First-principles data

| Compound | Symmetry | System | observed | Theory | Remark | Result |
|---|---|---|---|---|---|---|
| trigonal Si₂CGe | P3m1, no. 156 | +2% biaxial strain in the (10-10) plane | - | PET-OMAD-S (machine-learned potential) | - | volume per atom 15.3 Å³ per atom |
| WMoS3Te | P3m1 | +1% biaxial strain in the (0001) plane | - | DFT-LDA | - | electron band mass 0.40 m₀ |
| In6AlP3Sb4 | R3m | at 0.5 GPa | - | DFT (PBEsol) | - | volume per atom 29.5 Å³ per atom |
| tetragonal Cu₃Ga₃Sn₂ | P4mm, no. 99 | - | - | PET-OMAD-S (machine-learned potential) | - | volume per atom 17.0 Å³ per atom |
| monoclinic Hf₅Zr₂C₇ | C2/m, no. 12 | - | - | MS2 | - | N(E) within ~0.4 eV of E_F 0.138 states/eV per atom |
| D022 TiAl₃ | I4/mmm, no. 139 | at 1.5 GPa | - | DFT (PBEsol) | without LO-TO splitting | ω_max(Γ) 357 cm^-1 |
| MnO | R-3m | +2% uniaxial strain along [11-20], other dimensions held | unstrained MnO (Fm-3m): band gap 3.9 eV | DFT (PBEsol) | - | calculated band-gap energy 0.80 eV |
| cubic AuCu₂Ti | F4̄3m, no. 216 | - | - | DFT (PBE) | - | N(E) within ~0.2 eV of E_F 0.840 states/eV per atom; average v_F 3.174 10⁵ m/s |
| rhombohedral MnBi₂Te₄ | R3̄m, no. 166 | -3% biaxial strain in the (0001) plane | unstrained MnBi2Te4 (R-3m): volume 31.69 Å³/atom (diffraction) | rev-vdW-DF2 | - | volume per atom 30.6 Å³ per atom |
| monoclinic Hf₂N₂O | C2/c, no. 15 | -2% biaxial strain in the (001) plane | - | DFT (PBEsol) | doubtful | hole effective mass (harmonic mean over directions) 0.669 m₀ |
| rhombohedral GaF₃ | - | - | volume 11.77 Å³/atom (293 K, diffraction) | CHGNet 0.3.0 (machine-learned potential) | - | volume per atom 12.6 Å³ per atom |
| rhombohedral SrBi₂TiO₆ | R32, no. 155 | - | - | DFT (PBEsol) | - | volume per atom 16.1 Å³ per atom |
| PbSi3C2Ge2 | P3m1 | on the lattice of SnSi3C2Ge2 | - | DFT (PBE) | - | N(E) within ~0.2 eV of E_F 0.207 states/eV per atom |
| high-temperature clinoenstatite (MgSiO₃) | C2/c, no. 15 | +1% biaxial strain in the (010) plane, other dimensions held | - | DFT (PBE) | - | avg. NN distance r_NN 1.720 Å; minimum distance from O to its nearest neighbors 1.609 Å; maximum first-shell bond length around oxygen 1.695 Å |
| orthorhombic Pb₂HfTiO₆ | Pmm2, no. 25 | -1% biaxial strain in the (001) plane | - | PET-MAD-S 1.6 (machine-learned potential) | - | volume per atom 13.5 Å³ per atom |
| rhombohedral ScBN₂ | R3, no. 146 | - | - | PBE+D3(BJ) | - | electron band mass 0.42 m₀ |
| orthorhombic NaLi₃H₄ | Pmmm, no. 47 | -1.5% biaxial strain in the (100) plane | - | DFT (PBEsol) | - | volume per atom 9.3 Å³ per atom |
| rhombohedral TaNbCN | R3m, no. 160 | -1% biaxial strain in the (10-10) plane | - | PET-OMat-S (machine-learned potential) | - | volume per atom 11.1 Å³ per atom |
| L10 NiCu | - | - | - | optB88-vdW | doubtful | N(E) within ~0.2 eV of E_F 1.181 states/eV per atom |
| rhombohedral Sb₄SeTe₅ | R3̄m, no. 166 | - | - | PET-OMat-S+D3(BJ) (machine-learned potential) | without LO-TO splitting | ω_max(Γ) 180 cm^-1 |
| CuBiH4 | Cmmm | at 2 GPa | - | rev-vdW-DF2 | - | calculated band-gap energy 0.00 eV |
| rhombohedral La₂ScFeO₆ | R3̄, no. 148 | - | - | r2SCAN meta-GGA | - | net magnetic moment μ 0.50 μB/atom |
| MgSn₂O₃ | - | two-dimensional (2D) nanosheet, +1% uniaxial strain along a shortest lattice vector | - | DFT (PBE) | - | electron affinity (EA) 2.51 eV |
| ZrNbW2N4 | Pmm2 | -0.5% biaxial strain in the (001) plane | - | DFT (PBEsol) | - | calculated band-gap energy 0.00 eV |
| Ag5Sb2Ni3O10 | P-1 | - | - | PBE+U | - | lattice constant a 5.523 Å; b-axis length 6.788 Å; c lattice constant 8.362 Å |
| tetragonal Sr₂HfRuO₆ | P4/mbm, no. 127 | +1% biaxial strain in the (001) plane | - | r2SCAN meta-GGA | - | volume per atom 12.9 Å³ per atom |
| monoclinic CoSn₂As₂O₁₀ | P2₁/c, no. 14 | - | - | r2SCAN meta-GGA | - | net magnetic moment μ 0.20 μB/atom |
| orthorhombic LiFe₂ZnAs₂ | Pmma, no. 51 | -1% biaxial strain in the (001) plane | - | DFT-LDA | - | N(E) within ~0.4 eV of E_F 0.613 states/eV per atom |
| body-centered cubic Ga | Im3̄m, no. 229 | - | - | DFT (PBEsol) | - | N(E) within ~0.2 eV of E_F 0.400 states/eV per atom; structural energy difference relative to the I4̄3d form 22.85 meV/atom |
| fluorite-type SrCl₂ | Fm3̄m, no. 225 | +2% biaxial strain in the (001) plane | - | DFT (PBEsol) | - | electron band mass 0.38 m₀ |
| Nb3WC2 | Cm | - | - | DFT (PBEsol) | - | volume per atom 13.4 Å³ per atom |
| cubic CaF₂ | - | - | Poisson's ratio 0.29 (cubic, polycrystal, 293 K), longitudinal speed of sound 6.68 km/s (fluorite), transverse speed of sound 3.68 km/s (273.1 K, Hill average of single-crystal constants), Debye temperature 474 K (fluorite, calorimetric) | DFT (PBEsol) | - | Hill-averaged Poisson ratio 0.280; longitudinal sound velocity v_l (polycrystalline) 6.639 km s⁻¹; v_t (polycrystal) 3.669 km s⁻¹; Debye temperature from elastic constants 511.5 K |